When ReNbO6 (P2_1) is calculated with r2SCAN+rVV10, the volume is 12.9 Å³ per atom. We ran r2SCAN+rVV10 on GdBrCl2 (C2/m) and found that its volume is 32.3 Å³ per atom. When Zr2Si2AsTe (I4/mmm) is calculated with DFT-r2SCAN, the volume is 21.9 Å³ per atom. We ran HSE06+D3 on CdAl2Se4 (cadmium aluminum selenide) (I-42m) and found that its volume is 24.4 Å³ per atom. As measured, CdAl2Se4 (I-4) has a volume of 25.20 Å³/atom (diffraction). We ran rev-vdW-DF2 on ZnCl2 (I-42d) and found that its volume is 24.6 Å³ per atom. Experiment gives ZnCl2 (P21/c) a volume of 25.33 Å³/atom (diffraction). We ran r2SCAN+rVV10 on CuPO4 (C2/c) and found that its volume is 12.0 Å³ per atom. When Sc4O4SeS (Pmmn) is calculated with r2SCAN+rVV10, the volume is 13.8 Å³ per atom. We ran r2SCAN+rVV10 on AlTi2N (P6_3/mmc) and found that its volume is 13.0 Å³ per atom. We ran DFT-r2SCAN on Sn2Rb2O3 (Cmcm) and found that its volume is 23.3 Å³ per atom. As measured, Sn2Rb2O3 (R-3m) has a volume of 23.07 Å³/atom (diffraction). We ran r2SCAN+rVV10 on InCl (P63/mmc) and found that its volume is 38.8 Å³ per atom. Experimentally, InCl (P213) has a volume of 29.56 Å³/atom (diffraction). We ran DFT-PBE on YSrTe2 (R-3m) and found that its volume is 32.9 Å³ per atom. When elpasolite YNaCs2Br6 (Fm-3m) is calculated with DFT-r2SCAN, the volume is 36.4 Å³ per atom. In the lab, YNaCs2Br6 (Fm-3m) shows a volume of 36.12 Å³/atom (diffraction). When NiGdBC (P4/nmm) is calculated with DFT-r2SCAN, the volume is 12.3 Å³ per atom. We ran vdW-DF3-opt2 on TlAsO3 (R-3) and found that its volume is 16.3 Å³ per atom. We ran r2SCAN+rVV10 on alphaII-oxovanadium(V) phosphate and found that its volume is 11.3 Å³ per atom. Experiment gives VO(PO4) (Pnma) a volume of 11.87 Å³/atom (diffraction). We ran vdW-DF-cx on PdLi2Cl6 (P-31m) and found that its volume is 21.8 Å³ per atom. We ran DFT-HSE06 on zinc-blende BePo (F-43m) and found that its volume is 24.9 Å³ per atom. We ran DFT-r2SCAN on La2Al4H (P-4m2) and found that its volume is 20.9 Å³ per atom. We ran r2SCAN+rVV10 on SnThS4 (I4_1/a) and found that its volume is 24.0 Å³ per atom. We ran DFT-r2SCAN on W6Zr2Sc (P-3m1) and found that its volume is 18.5 Å³ per atom. We ran HSE06+D3 on Lu2CaSe4 (R-3m) and found that its volume is 25.5 Å³ per atom. When IrPS (Pca21) is calculated with DFT-r2SCAN, the volume is 15.2 Å³ per atom. When InSbO4 (P2/c) is calculated with optB86b-vdW, the volume is 12.3 Å³ per atom. We ran DFT-r2SCAN on Pt2IrCa3Sr3 (P-6) and found that its volume is 27.5 Å³ per atom.